{"compound": "trigonal C3 Si2 Sn1", "space_group": "P3m1", "method": "revTPSS", "conduction-band effective mass [mₑ]": 0.29}
{"compound": "trigonal Ag3 Al3 Cu4", "space_group": "P3m1", "method": "PET-MAD-S 1.6 (machine-learned potential)", "heat of formation [eV/atom]": 0.01}
{"compound": "SrZrFe4", "space_group": "F-43m", "system": "spins ferromagnetic", "method": "PBE", "net spin moment [Bohr magnetons per atom]": 1.15}
{"compound": "orthorhombic C1 N4 Nb3 Ti2", "space_group": "Immm", "method": "PET-OMAD-S (machine-learned potential)", "GH [GPa]": 145.8, "Hill Young's modulus EH [GPa]": 372.5, "Poisson's ratio (Hill)": 0.278, "polycrystalline P-wave velocity [km s⁻¹]": 8.090, "polycrystalline transverse sound velocity [km s⁻¹]": 4.489, "elastic Debye temperature θD [K]": 687.4}
{"compound": "tetragonal ordered Ge0.1Si0.9", "space_group": "I-4m2", "system": "uniaxial strain ε = -0.8% along [100]", "method": "PBEsol", "remark": "doubtful", "conduction-band effective mass [mₑ]": 0.26}
{"compound": "monoclinic Hf1 O6 Si2", "space_group": "C2", "system": "+1.6% biaxial strain in (001), no Poisson relaxation", "method": "PBE", "energy difference ΔE with respect to the unstrained lattice [meV atom⁻¹]": 1.496, "mean in-plane stress σ∥ (positive = tensile) [GPa]": 1.258}
{"compound": "tetragonal ordered HgS0.5Te0.25Se0.25", "space_group": "P-4m2", "method": "Stillinger-Weber (force field)", "remark": "without LO-TO splitting", "top zone-centre optical mode [cm-1]": 336}
{"compound": "trigonal Ge2 Mn2 O5", "space_group": "P-3m1", "method": "MS2", "net spin moment [Bohr magnetons per atom]": 0.63}
{"compound": "monoclinic Ca1 Mn1 Te2", "space_group": "C2/m", "method": "LDA", "largest on-site spin moment [μ_B]": 4.644}
{"compound": "Sc5InN6", "space_group": "C2/m", "system": "+3% biaxial strain in the (001) plane, other dimensions held", "method": "PBEsol", "remark": "doubtful", "energy difference ΔE with respect to the unstrained lattice [meV atom⁻¹]": 28.79}
{"compound": "ferroelectric NaNO2", "system": "under +1.5% shear between [001] and [100]", "experiment": "unstrained NaNO2 (Imm2): optical gap = 3.14 eV (293.15 K, optical absorption edge)", "method": "GW (G₀W₀@PBE)", "calculated direct band gap [eV]": 6.712}
{"compound": "monoclinic Co3 Fe3 Ni4 Pd2", "space_group": "Cm", "method": "PBEsol", "V/N [A^3/atom]": 11.4}